Calculated properties

compound  space group  case  functional  remark  result  measured
MoNiCu  P3m1  -  PET-OMat-S (machine-learned potential)  -  mean atomic volume 13 Å^3/atom  -
HfMoS5  I4mm  -  LAK  -  density of electronic states g(E) within roughly 0.2 eV on either side of the Fermi level 0.513 states/eV per atom  -
zinc-blende GaAs  F-43m  -  LDA  -  orientationally averaged effective hole mass (harmonic average) 0.068 m_e  hole mass 0.5 m_e (averaged)
Nb2ZrN3  P-3m1  -  LDA  -  density of electronic states g(E) within roughly 0.4 eV on either side of the Fermi level 0.302 states/eV per atom  -
CdI2  -  freestanding sheet  PBE  without LO-TO splitting  highest-frequency Γ mode without LO–TO splitting 139 cm-1  -
ordered In0.5Ga0.5N  P-4m2  +1.5% uniaxial strain parallel to [001]  PBEsol  -  frequency of the lowest Γ-point optical mode (negative values denote imaginary frequencies) 143.9 cm-1  -
PtGe3Se3Te  P4/mmm  -  MACE-MPA-0 (machine-learned potential)  -  mean atomic volume 22 Å^3/atom  -
Cd2PI  R3m  -  LDA  -  frequency of the lowest Γ-point optical mode (negative values denote imaginary frequencies) 30.42 cm-1  -
Zn4SSe2Te  Pmm2  -  PET-OMAD-S+D3(BJ) (machine-learned potential)  -  heat of formation -0.6 eV atom⁻¹  -
fcc Ag  -  P = 2 GPa  PBEsol  -  density of electronic states g(E) within roughly 0.2 eV on either side of the Fermi level 0.260 states/eV per atom; average Fermi velocity 14.29 10⁵ m/s; melting point 1254 K  Ag (ccp, Fm-3m) at ambient pressure: melting point 960.8 °C, or 1233.9 K
Sc2GaAlN4  Cm  -3% isotropic strain within the (001) plane  PBE  -  unit cell dimension a 9.918 Å; b-axis lattice constant 2.992 Å; unit-cell parameter c 5.511 Å; mass density 4.968 g/cm³; mean nearest-neighbour distance 2.069 Å; shortest bond length from N to its first coordination sphere 2.020 Å  -
Hf3Cu4Ga2  P-62m  -  PET-OMAD-S (machine-learned potential)  -  bulk modulus 131 GPa  -
Sr2TiNbO6  P4/mmm  -  PBEsol  -  density of electronic states g(E) within roughly 0.2 eV on either side of the Fermi level 0.209 states/eV per atom  -
ordered In0.75Ga0.25P  P-43m  -  HSE06@PBE  -  calculated minimum direct energy gap 1.287 eV  In0.75Ga0.25P (P63mc): band gap 1.6 eV (nanostructure, 10 K, photoluminescence assigned to band-to-band emission)
AlWMo  I4mm  -  PET-OMat-S (machine-learned potential)  -  bulk modulus 190 GPa  -
Al4PSbAs2  I-4  +0.8% isotropic strain within the (001) plane  PBEsol  doubtful  average high-frequency dielectric constant 10.10; directionally averaged long-wavelength refractive index 3.178  -